formula  symmetry  case  measured  theory  remark  result
tetragonal zirconia  -  biaxial ε∥ = -1%, (001) plane  unstrained ZrO2 (tetragonal, P42/nmc): band gap 5.8 eV  HSE06@PBE  -  calculated energy gap 6.14 eV
alpha-tungsten trioxide  P4/nmm  biaxial ε∥ = -3%, (001) plane  -  PBE  without LO-TO splitting  ω_max(Γ) 1107 cm^-1
K2TaNbO6  C2  -  -  SevenNet-l3i5 (machine-learned potential)  -  E_f -2.49 eV per atom
wurtzite CuCl  P63mc  +1.6% uniaxial strain along [1-100], other dimensions held  unstrained CuCl (F-43m): electron mass 0.5 m_e (quoted handbook value)  RPBE  -  conduction-band effective mass 0.25 m_e
silica (SiO2)  P6_422  uniaxial strain ∥ [1-100]: +1.2%  unstrained SiO2 (high quartz (hexagonal, called α in source), P6222): density 2.533 g/cm³ (high-temperature form); unstrained SiO2 (β-quartz, P6222): a = 5.01, c = 5.47 Å  PBE  -  unit-cell edge length a 5.151 Å; unit-cell parameter c 5.553 Å; volumetric mass density 2.361 g cm⁻³; average nearest-neighbor distance 1.624 Å; smallest first-neighbour distance of oxygen 1.623 Å; longest O–X distance (X = first-shell neighbor) 1.625 Å
PbB2GeO6  R-3  biaxial ε∥ = -1%, (0001) plane  -  PBE  -  elastic strain energy 1.973 meV/atom; half-trace of the in-plane stress tensor (compression negative) -2.593 GPa
TiWNi4  F-43m  -  -  PET-OMat-S (machine-learned potential)  -  longitudinal wave velocity of the polycrystalline aggregate 5.659 km/s; aggregate shear-wave velocity VS 3.025 km/s; Debye temperature ΘD from the average sound velocity 435.3 K
Nb3Mo3Al2  R32  -1% biaxial strain in the (0001) plane  -  rSCAN  -  electronic density of states near the Fermi level (within about 0.2 eV) 0.916 states/eV per atom